1. trigonal Hf2TiSiC4 [P3m1], P3m1 site ordering, fraction of unlike pairs = 20%: DFT-PBEsol volume 13.6 Å³ per atom
2. B1 YN: DFT-r2SCAN volume 14.7 Å³ per atom; vs observed: volume = 14.65 Å³/atom (diffraction)
3. monoclinic Cu2SiTe3 [Cm]: DFT-r2SCAN volume 26.2 Å³ per atom
4. SrIn [R-3m], started as CuPt type: DFT-r2SCAN volume 36.6 Å³ per atom
5. trigonal HfZrTaSe6 [P3m1], ε_biax = +1% in the (0001) plane: r²SCAN+D3(BJ) volume 24.5 Å³ per atom
6. rhombohedral CdZn3Se2Te2 [R3m]: DFT-PBEsol volume 26.5 Å³ per atom
7. C11H15CuCl2N2O2 [P1], at 1 GPa: r²SCAN+D3(BJ) volume 9.1 Å³ per atom
8. PbGe3 [P-4m2]: DFT-PBEsol volume 27.0 Å³ per atom
9. tetragonal WTaPd4 [P4/mmm]: PET-OMat-S (machine-learned potential) volume 15.7 Å³ per atom
10. orthorhombic IrPtRh4Ni2Al8 [Imm2], -3% axial strain in the [001] direction: DFT-PBEsol volume 13.2 Å³ per atom
11. trigonal As2PTe3 [P-3m1]: DFT (LDA) volume 24.9 Å³ per atom
12. orthorhombic MoW2Al6 [C222], at a pressure of 6 GPa: TM volume 14.6 Å³ per atom
13. orthorhombic SnO [Cmce], at a pressure of 6 GPa: rev-vdW-DF2 volume 15.5 Å³ per atom; vs observed: SnO (P4/nmm) at ambient pressure: volume = 18.13 Å³/atom (296 K, diffraction)
14. tetragonal Cd2GeO4 [I-42d]: MACE-MPA-0 (machine-learned potential) volume 15.1 Å³ per atom; vs observed: Cd2GeO4 (Pnma): volume = 13.54 Å³/atom (diffraction)
15. tetragonal Mn14CrCo [P4/mmm]: DFT-r2SCAN volume 10.5 Å³ per atom
16. MnFe2Pt2Pd5 [P4mm]: DFT-PBEsol volume 14.1 Å³ per atom
17. monoclinic C6H3Cl3 [C2/c]: rVV10 volume 14.1 Å³ per atom
18. trigonal Pt4Cu2Se3S3 [P3m1]: DFT-r2SCAN volume 18.1 Å³ per atom
19. triclinic C26H10N4 [P-1], at a pressure of 8 GPa: DFT (LDA) volume 7.8 Å³ per atom; vs observed: C26H10N4 (P-1) at ambient pressure: volume = 12.45 Å³/atom (100 K, diffraction)
20. orthorhombic Nb5Sb [Cmmm]: optB88-vdW volume 18.9 Å³ per atom
21. InAl5P3Sb3 [P3m1], +1.6% biaxial strain in the (0001) plane: DFT-r2SCAN volume 26.2 Å³ per atom
22. tetragonal K4Mg4As2BiSb [I4mm]: DFT-PBEsol volume 29.2 Å³ per atom
23. trigonal GeSc4Se7 [P-3m1]: DFT (LDA) volume 22.2 Å³ per atom
24. cubic CoPt7 [Fm-3m]: DFT-r2SCAN volume 15.0 Å³ per atom
25. rhombohedral NbMoS4 [R3m], at a pressure of 4.5 GPa: GFN1-xTB (tight binding) volume 15.7 Å³ per atom
26. monoclinic ZnWS4 [P2/c]: DFT-r2SCAN volume 21.5 Å³ per atom
27. monoclinic ZrNi3Ge2Si2 [Pm]: r²SCAN+rVV10 volume 14.1 Å³ per atom
28. tetragonal ZrPd [P4/nmm]: MS-PBEl volume 18.6 Å³ per atom
29. Mo4Ag [I4/m]: DFT-r2SCAN volume 16.0 Å³ per atom
30. ZnGeP2 [Pmm2]: DFT-r2SCAN volume 19.8 Å³ per atom; vs observed: ZnGeP2 (I-42d): volume = 20.05 Å³/atom (diffraction)
31. alpha-O, starting from the C2/m structure: DFT (LDA) volume 15.1 Å³ per atom
32. rhombohedral Ni [R-3m]: DFT-r2SCAN volume 10.6 Å³ per atom; vs observed: Ni (Fm-3m): volume = 10.94 Å³/atom (diffraction)